DFT results

Al$_{3}$BC (space group P6$_{3}$/mmc), (10-10) surface plane | r²SCAN+rVV10 | VBM depth below vacuum: 3.93 eV
Ag(100)|MgO|NiO|NiO at +1% strain | VASP (PBE+U) | φ: 3.64 eV | ordering energy: 47.3 meV | ideal work of adhesion: 0.382 J m⁻²
Ti Σ7(21-30) grain boundary with Ni | VASP (PBEsol) | ideal work of adhesion: 3.80 J m⁻² | average segregation energy: -0.853 eV per solute | segregation energy of the most weakly bound solute: -0.853 eV
Al$_{2}$Sr (space group Imma) | DFT (PBE) | ρ$_{calc}$: 3.11 g/cc | energy relative to competing phases: -8 meV/atom | E$_{coh}$: 3.09 eV/atom | N(E$_{F}$): 0.26 per eV per atom; vs experiment: density 3.12 g/cm³ (orthorhombic)
Ti$_{2}$Sb (space group I4/mmm) | r²SCAN+rVV10 | average volume per atom: 18.8 Å^3/atom
gamma-brass Al$_{4}$Cu$_{9}$ | r2SCAN meta-GGA | average volume per atom: 12.3 Å^3/atom
chalcopyrite ZnSiAs$_{2}$ (space group I-42d) | HSE06+D3 | E$_{f}$: -0.24 eV/atom; vs experiment: formation enthalpy -92.9 kJ/mol
Al2O3: α-Al2O3 with 1 Hf, 2 O and 1 H added, and 1 Al removed, in charge state +2, structure 185eae | r2SCAN meta-GGA | E − E$_{start}$: -1.22 eV
YLuO$_{2}$S (space group P3m1) | r2SCAN meta-GGA | ρ$_{calc}$: 6.85 g/cc | energy relative to competing phases: 4 meV/atom | E$_{coh}$: 6.90 eV/atom
SnRbBr$_{3}$ (space group Cmc2$_{1}$) | HSE06 hybrid DFT | calculated smallest direct band-gap energy E$_{g}$,dir: 2.81 eV
AlBa$_{3}$GeF$_{5}$ (space group R-3m) | r2SCAN meta-GGA | average volume per atom: 21.1 Å^3/atom
BeSiO$_{3}$ (space group Aem2) | DFT (PBEsol) | average volume per atom: 10.6 Å^3/atom
ordered Ba$_{0.5}$Sr$_{0.5}$O (space group R-3m) | r2SCAN meta-GGA | average volume per atom: 19.2 Å^3/atom
Rh$_{7}$Ba$_{3}$B$_{6}$ (space group F222), (111) surface plane | r2SCAN meta-GGA | γ$_{surf}$: 1.07 J m⁻²
Ni2Th3N5 (space group Immm) | r2SCAN meta-GGA | net magnetic moment μ: 0.00 μB/atom
AlAcSi (space group Imma), (011) surface plane | r2SCAN meta-GGA | γ$_{surf}$: 0.96 J m⁻²
strained Al$_{12}$Ga$_{36}$N$_{48}$:Ge with ε = +2% | HSE (32% exact exchange) | energy of formation from the unstrained binaries: 10 meV per cation
Ga$_{5}$CuTe$_{8}$ (space group P-42m), (001) surface plane | the study of adsorption in HSE06+D4 (starting from r²SCAN+rVV10's structures) | E$_{ads}$ of CO (HSE06+D4): -0.64 eV
Ru$_{5}$La$_{2}$B$_{4}$ (space group Fmmm) | r2SCAN meta-GGA | net magnetic moment μ: 0.00 μB/atom
Pt3Rh/Pd/Pt(111) at +2% strain, 50 °C | Our DFT code (PBE) | d-band center: -2.08 eV | E$_{exch}$ with layer 2 (minimum): -0.33 eV | energy change upon adsorption of CO: -2.09 eV | M-CO stretch of top-site CO: 520 1/cm | C–O stretching mode of atop-bound CO: 2039 1/cm
RuNiLa$_{2}$ (space group Pm-3m), (110) surface plane, spin polarisation off | r2SCAN meta-GGA | γ$_{surf}$: 0.85 J m⁻²
GaP grown in a hydrogen ambient (10^−2 bar, 1000 °C, anion share 0.6) with Zn at a doping level of 10^17.6 cm⁻³ and given a post-growth anneal at 500 °C | Our DFT code (r²SCAN) | log₁₀ of the hole density in cm⁻³: 17.53 | acceptor level E$_{A}$: 0.0431 eV | log10 of the compensating charge density in cm⁻³: 12.53 | supersaturation (μ − μ$_{sat}$): -1.34 eV
Ba2CdAs2 (space group Ibam) | r2SCAN meta-GGA | E$_{f}$: -1.12 eV/atom
H–Si–S–Si(O)–CH3 dimers at +1% strain | Quantum ESPRESSO (PBE, equivalent core) | O 1s BE shift: -1.18 eV | Si 2p core-level shift of the left atom: 0.65 eV | ΔBE(Si 2p, right atom): 1.28 eV
AlSrBaGe (space group P3m1) | r²SCAN+rVV10 | E$_{f}$: -0.41 eV/atom
GaSb, doped with 10^19.6 cm⁻³ Zn, grown at 600 °C with anion share 0.5 | Our DFT code (r²SCAN) | log₁₀ of the hole density in cm⁻³: 19.60 | acceptor level E$_{A}$: 0.0106 eV | supersaturation (μ − μ$_{sat}$): -0.598 eV
AuPt$_{7}$O$_{16}$ (space group P-1), pH: 7 | a Pourbaix diagram (r²SCAN, with tabulated energies of ions and oxides) | Pourbaix decomposition energy at pH 7 and 1.23 V: 0.07 eV/atom | dissolved plus gaseous atom fraction on an O- and H-free basis (pH = 7, E = 1.23 V): 0.0 % | volume ratio of oxygen-containing solid products to the parent phase at pH 7 and 1.23 V: 0.9
InAsO$_{4}$·H$_{2}$O (space group P-1) | r2SCAN meta-GGA | position of the hole polaron level relative to the valence band edge: 2.09 eV | self-trapping energy E$_{ST}$ of a hole: 0.88 eV
Sr2SF2 (space group P-3m1), (01-13) surface | r2SCAN meta-GGA | γ$_{surf}$: 0.55 J m⁻²
ZnMg$_{2}$Cl$_{6}$ (space group P-31m) | a hybrid's calculation of manganese's light (HSE06 ΔSCF on r²SCAN+U's structure, scaled to measurement) | photon energy of Mn(II) emission: 1.88 eV
PdMg$_{3}$ (space group P6$_{3}$/mmc) | r2SCAN meta-GGA | net magnetic moment μ: 0.00 μB/atom
TaSbO$_{5}$ (space group P-1) | DD-r²SCANH with spin-orbit coupling | DD-r2SCANH minimum direct gap minus fundamental gap: 0.15 eV